Calculated properties

Tersoff (force field) predicts that ordered Ge₀.₁Si₀.₉ (Cm) has a θD from the mean sound velocity of 540.0 K. PBEsol gives Fe₃NiB₂ (Fmm2) (-1% [001] uniaxial strain) a net magnetic moment μ of 0.97 Bohr magnetons per atom. PBEsol gives orthorhombic zinc dichloride a volume per atom of 25.4 Å3/atom. When ZnCl2 (P21/c) is measured, the volume is 25.10 Å³/atom (diffraction). HSE06@PBE predicts that Al₆Ga₂P₇N (Cm) (strained +1.5% in shear between [001] and [010]) has a calculated direct band gap of 1.322 eV. optB86b-vdW predicts that niobium metal (Im-3m) has a stiffness matrix element C44 of 17.63 GPa. As measured, it has a C44 of 28 GPa (bcc, single crystal, ultrasonic). SCAN gives Sc4GaN5 (R-3m) a hole eff. mass (directional harmonic avg.) of 0.642 m_e. PBE gives SnGeSi (Cm) a unit-cell parameter a of 13.93 Å, a b-axis length of 4.206 Å, a lattice constant c of 5.965 Å, a D_calc of 4.611 g/cc, an average nearest-neighbour interatomic distance of 2.482 Å and an interaxial angle β in the conventional cell of 115.2 degrees. PBE predicts that Pt₂NiCd (C2/m) (under biaxial strain of -0.5% in the (010) plane) has a density of states within about 0.2 eV of the Fermi energy of 1.066 states/eV per atom, a Fermi velocity averaged over the Fermi surface of 3.022 10⁵ m/s, a strain energy of 0.501 meV/atom and a ⟨σ∥⟩ (tension positive) of -1.233 GPa. PBE gives magnesium silicon arsenide (R-3m) (ε_biax = +3% in the (0001) plane, all other strains zero) (remark: without LO-TO splitting) an ω_max(Γ) of 260 cm⁻¹. PET-OMat-S (machine-learned potential) gives a sheet of Sb2Te3 (+1.6% uniaxial strain along a shortest lattice vector, other dimensions held) (remark: without LO-TO splitting) an ω_max(Γ) of 164 cm⁻¹. PBE+U predicts that BaVOF₄ (Fdd2) has a unit-cell parameter a of 8.014 Å, a b-axis length of 28.12 Å and a lattice constant c of 7.504 Å. Experiment gives BaVOF4 (Fdd2) a = 7.92, b = 27.608, c = 7.375 Å (diffraction, on the paper's own axes). PBEsol predicts that ScTaGa₂As₂ (F222) (under biaxial strain of +1.5% in the (100) plane) has a unit-cell parameter a of 5.040 Å, a b-axis length of 8.885 Å, a lattice constant c of 9.100 Å, a D_calc of 8.398 g/cc, an average nearest-neighbour interatomic distance of 2.694 Å and a minimum distance from Ta to its nearest neighbors of 2.725 Å.